{"compound": "monoclinic CoPSe", "space_group": "P21/c", "method": "GGA-PBEsol", "volume [Å³ per atom]": 14}
{"compound": "Ti3Pt2Ni", "space_group": "P21/m", "method": "GGA-PBEsol", "elastic Debye temperature [K]": 302.4}
{"compound": "trigonal TiZr2SrBa2O9", "space_group": "P-3m1", "method": "GGA-PBEsol", "remark": "doubtful", "hole mass (harmonic mean over directions) [m_e]": 1.203}
{"compound": "tetragonal Cu3Ti4", "space_group": "I4/mmm", "method": "r²SCAN", "volume [Å³ per atom]": 15}
{"compound": "monoclinic Ag6RbCsTe4", "space_group": "C2/m", "system": "-1.6% uniaxial strain along [001]", "method": "HSE", "lattice constant a [Å]": 18.14, "lattice constant b [Å]": 6.189, "lattice constant c [Å]": 10.49, "density [g/cm³]": 4.793, "mean distance to the nearest neighbour [Å]": 2.872, "shortest distance from Ag to its first shell of neighbours [Å]": 2.668}
{"compound": "monoclinic AuKPSe3", "space_group": "C2/m", "method": "ωB97X", "calculated band gap [eV]": 6.5, "expt.": "band gap = 1.93 eV (powder, 295 K, diffuse reflectance absorption edge)"}
{"compound": "HfZrSn2Se8", "space_group": "P-1", "method": "rev-vdW-DF2", "density of states within about 0.4 eV of the Fermi level [states/eV per atom]": 0.307}
{"compound": "La2Pd4GaAl3", "space_group": "P-4m2", "system": "-2.4% uniaxial strain along [001]", "method": "r²SCAN", "density of states within about 0.2 eV of the Fermi level [states/eV per atom]": 0.573, "uniaxial stress, positive in tension [GPa]": -1.333}
{"compound": "hexagonal TaTi2C", "space_group": "P63/mmc", "system": "at 20 GPa", "method": "r2SCAN+SOC", "volume [Å³ per atom]": 13}
{"compound": "tetragonal Ni3CoY2Si4", "space_group": "P-4m2", "system": "+0.5% biaxial strain in the (100) plane", "method": "PET-OMat-S (machine-learned potential)", "volume [Å³ per atom]": 15}
{"compound": "V7Sn", "space_group": "I4/mmm", "method": "GGA-PBEsol", "elastic constant C33 [GPa]": 267.4, "elastic constant C44 [GPa]": 49.40, "Poisson's ratio (Hill average)": 0.358, "longitudinal speed of sound in a polycrystal [km/s]": 6.064, "transverse speed of sound in a polycrystal [km/s]": 2.850, "elastic Debye temperature [K]": 397.2}
{"compound": "rhombohedral La2GeCl2", "space_group": "R-3m", "system": "+2.4% biaxial strain in the (0001) plane, other dimensions held", "method": "PET-MAD-S 1.6+D3(BJ) (machine-learned potential)", "energy relative to the unstrained cell [meV/atom]": 9.675, "mean in-plane stress, positive in tension [GPa]": 2.022}
{"compound": "orthorhombic C5H12Cl2N2Pd", "space_group": "P212121", "system": "at 4.5 GPa", "method": "r²SCAN", "remark": "doubtful", "hole mass (harmonic mean over directions) [m_e]": 5.468}
{"compound": "tetragonal PdPtRhNb", "space_group": "P4mm", "system": "on the lattice of CrRhPtPd", "method": "r²SCAN", "mean distance to the nearest neighbour [Å]": 2.692, "mean distance from the Nb site to its 12 nearest neighbours [Å]": 2.712}
{"compound": "MgCd4Zn2Te7", "space_group": "Imm2", "system": "-2% uniaxial strain along [100]", "method": "r²SCAN", "lattice constant a [Å]": 4.433, "lattice constant b [Å]": 4.527, "lattice constant c [Å]": 45.73, "density [g/cm³]": 5.420, "mean distance to the nearest neighbour [Å]": 2.750, "shortest distance from Zn to its first shell of neighbours [Å]": 2.666}
{"compound": "cubic Fe15Pt", "space_group": "Pm-3m", "system": "+1% uniaxial strain along [001]", "method": "TM", "net magnetic moment [μB per atom]": 2.3}
{"compound": "tetragonal CrSrF4", "space_group": "I4/mcm", "system": "spins alternating (101) planes", "method": "LAK", "remark": "doubtful: it includes the strain energy of another functional's geometry", "energy relative to the ferromagnetic start [meV per Cr atom]": 1.86}
{"compound": "tetragonal ordered Cd0.4Zn0.6Se", "space_group": "I-4m2", "method": "GW (G₀W₀@HSE06)", "calculated band gap [eV]": 2.2}
{"compound": "orthorhombic CdCu2Ce2", "space_group": "Immm", "method": "GGA-PBEsol", "remark": "doubtful", "lattice constant c [Å]": 7.469}
{"compound": "monoclinic Ta4Zr4SiGe3", "space_group": "Pm", "method": "r2SCAN+SOC", "density of states within about 0.4 eV of the Fermi level [states/eV per atom]": 0.510}
{"compound": "orthorhombic Sn3SrBa2O9", "space_group": "Cmmm", "method": "SCAN", "remark": "doubtful: it includes the strain energy of another functional's geometry", "formation energy [eV per atom]": -2.5}
{"compound": "tetragonal CdKCl2Br", "space_group": "P4/mmm", "method": "HSE", "volume [Å³ per atom]": 30}
{"compound": "orthorhombic PbCsBr3", "space_group": "Pnma", "system": "-1.5% biaxial strain in the (010) plane", "method": "r²SCAN", "hole mass (harmonic mean over directions) [m_e]": 1.464, "energy relative to the unstrained cell [meV/atom]": 1.430, "mean in-plane stress, positive in tension [GPa]": -0.361, "expt.": "unstrained PbCsBr3 (Pnma): hole mass = 0.24 m_e (single crystal, angle-resolved photoelectron spectroscopy)"}
{"compound": "HfSe2", "space_group": "P63/mmc", "method": "PET-OMat-S (machine-learned potential)", "remark": "doubtful: it includes the strain energy of another functional's geometry", "formation energy [eV per atom]": -1.2}
{"compound": "tetragonal Fe2VScC", "space_group": "P4/mmm", "method": "DFT-LDA", "remark": "without LO-TO splitting", "highest zone-center phonon frequency [cm⁻¹]": 740}
{"compound": "TiCr2S6", "space_group": "C2/m", "system": "+1.5% uniaxial strain along [010]", "method": "rVV10", "density of states within about 0.2 eV of the Fermi level [states/eV per atom]": 0.475, "spin polarisation near the Fermi level [%]": 66.33, "largest spin moment on one atom [μB]": 2.280, "energy relative to the unstrained cell [meV/atom]": 1.332, "uniaxial stress, positive in tension [GPa]": 1.635}
{"compound": "triclinic C10H14O4Pt", "space_group": "P-1", "system": "at 6 GPa", "method": "HSE", "remark": "doubtful", "hole mass (harmonic mean over directions) [m_e]": 1.287}
{"compound": "tetragonal V2Ag3LiK2O8", "space_group": "P-4", "method": "GW (G₀W₀@r2SCAN)", "calculated smallest direct gap [eV]": 3.452}
{"compound": "CrRuP", "space_group": "Pnma", "system": "at 7.5 GPa", "method": "rSCAN", "onset of strong absorption (10 per μm) [eV]": 0.985, "reflectance at 589 nm [%]": 55.31, "refractive index at 589 nm": 4.920, "extinction coefficient at 589 nm": 2.998, "refractive index at 193 nm": 1.905, "extinction coefficient at 193 nm": 2.010}
{"compound": "orthorhombic InBiO3", "space_group": "Pna21", "system": "+2.25% biaxial strain in the (100) plane", "method": "HSE", "onset of strong absorption (10 per μm) [eV]": 4.340, "reflectance at 589 nm [%]": 15.56, "refractive index at 589 nm": 2.303, "extinction coefficient at 589 nm": 0.000, "refractive index at 193 nm": 2.195, "extinction coefficient at 193 nm": 1.365}
{"compound": "AuGaS2", "space_group": "P42/m", "system": "on the lattice of AuAlS2", "method": "GGA-PBEsol", "remark": "doubtful: it relaxed to a cell whose proportions differ from the given one's by over 8%", "shear modulus (Hill average) [GPa]": 7.59, "Young's modulus (Hill average) [GPa]": 19.49, "elastic constant C11 [GPa]": 18.37, "elastic constant C12 [GPa]": 4.61, "elastic constant C13 [GPa]": 12.06}
{"compound": "HfZr5C3N3", "space_group": "Cm", "method": "r²SCAN", "lattice constant a [Å]": 12.40, "lattice constant b [Å]": 3.228, "lattice constant c [Å]": 7.871, "density [g/cm³]": 7.899, "mean distance to the nearest neighbour [Å]": 2.295, "β of the conventional cell [°]": 108.0}